Calculated properties

Au3Nb in P4/nmm by HISS => calculated band gap 0.00 eV
BN in Fmm2, at 0.5 GPa by G0W0+BSE => binding energy of the lowest direct exciton 0.719 eV, energy of the lowest bright exciton 5.882 eV, refractive index at 589 nm with excitons 2.103 [experimental value: BN (hexagonal, P63/mmc) at ambient pressure: exciton binding energy = 0.13 eV; BN (zincblende, F-43m) at ambient pressure: refractive index = 2.117 (visible range)]
GaAl5 in Cmmm by hybrid DFT (HSE06) => density of states within about 0.2 eV of the Fermi level 0.338 states/eV per atom
Pb4AsSbBr2 in P2/m by DFT (r2SCAN) => volume 32.5 Å³/atom
AuCaP in Amm2 by DFT (r2SCAN) => volume 21.0 Å³/atom [experimental value: AuCaP (P63/mmc): volume = 20.47 Å³/atom (diffraction)]
MgPt2In in I4/mmm by vdW-DF3-opt1 => volume 16.3 Å³/atom
FeSnSi in I4/mmm by hybrid DFT (HSE06) => calculated band gap 0.00 eV
fcc Ru by r2SCAN+rVV10 => calculated band gap 0.00 eV [experimental value: Ru (phase not stated): band gap = 0 eV (a metal, no gap)]
HfZnO3 in R3c by DFT-PBEsol => static dielectric constant 30.0
AlNaCs2F6 in Fm-3m by DFT (r2SCAN) => density 4.511 g/cm³, mean distance to the nearest neighbour 2.142 Å, lattice constant a 8.585 Å, mean distance from the Cs site to its 12 nearest neighbours 3.051 Å [experimental value: a = 8.628 Å (cubic elpasolite, high-pressure form)]
Al8Ir2RhTi in P4/mmm by DFT-PBEsol (remark: without LO-TO splitting) => highest zone-center phonon 417 cm-1
AlRbPH in P63mc, +3% equibiaxial strain in (0001), other strain components zero by DFT-PBEsol => calculated band gap 2.02 eV
Hf3Sr2BaO9 in P4/mmm by DFT-PBEsol => shear modulus (Hill average) 102.7 GPa, Young's modulus (Hill average) 256.5 GPa, elastic constant C11 356.6 GPa, elastic constant C12 78.18 GPa, elastic constant C13 76.74 GPa
AuC4N3 in Ima2 by rVV10 => volume 15.9 Å³/atom
PbBaCl4 in P4/mmm by HSE06+BSE => refractive index at 589 nm with excitons 2.156
Sn3Sr2O8 in C2/m by hybrid DFT (HSE06) => bulk modulus 115 GPa
CoSrO6I in P312 by PET-OMat-S (machine-learned potential) (remark: without LO-TO splitting) => highest zone-center phonon 663 cm-1
Cu2MgBa in R-3m, with the lattice vectors of BaMgAu2 by hybrid DFT (HSE06) => density of states within about 0.2 eV of the Fermi level 0.472 states/eV per atom, mean Fermi velocity 6.713 10⁵ m/s
zinc-blende SnGe, P = 0.5 GPa by DFT (r2SCAN) => volume 28.5 Å³/atom
Zn3IrSc4 in P4/mmm by DFT-PBEsol => bulk modulus 102 GPa
SnSbTe3 in P21/m, with the lattice vectors of GeSbTe3 by r2SCAN+rVV10 (remark: without LO-TO splitting) => highest zone-center phonon 183 cm-1
Fe2SrBaO6 in Fm-3m by DFT-PBEsol => lowest optical phonon at the zone centre (negative if imaginary) 137.8 cm⁻¹
NbSe2 in C2/m by SCAN => density of states within about 0.4 eV of the Fermi level 0.529 states/eV per atom
FeCo4Sc5 in P4/mmm by DFT (r2SCAN) => volume 15.9 Å³/atom
Ga2AgZr in P4/mmm, biaxial ε∥ = -1.5%, (001) plane by PET-OMAD-S (machine-learned potential) => volume 16.8 Å³/atom
TiGe2 in I4/mmm, with the lattice vectors of WGe2 by DFT (LDA) => lowest optical phonon at the zone centre (negative if imaginary) 153.3 cm⁻¹
Zn2Cu3Sr in P6/mmm by DFT-PBEsol => lowest optical phonon at the zone centre (negative if imaginary) 45.87 cm⁻¹, resistivity from phonons at 300 K (in the basal plane) 11.59 μΩ cm, resistivity from phonons at 300 K (along c) 5.446 μΩ cm, electron-phonon coupling constant λ 0.308, electrons' mean free path at 300 K 12.93 nm
AlSeF in C2/m by HSE06+D3(BJ) => lowest optical phonon at the zone centre (negative if imaginary) -78.75 cm⁻¹
CoMo2Nb3 in P4/mmm by PET-OMat-S (machine-learned potential) => volume 16.2 Å³/atom
Sr3PBr3 in Pm-3m by DFT (r2SCAN) => lowest optical phonon at the zone centre (negative if imaginary) 34.54 cm⁻¹, mean lattice thermal conductivity at 300 K 1.498 W/(m K), mean lattice thermal conductivity at 300 K with a single isotope of each element 1.503 W/(m K)
AlGaCu in P4/nmm by DFT-PBEsol (remark: without LO-TO splitting) => highest zone-center phonon 308 cm-1
AgTi2B2 in Cmmm by RPA@r2SCAN => formation energy -0.56 eV/atom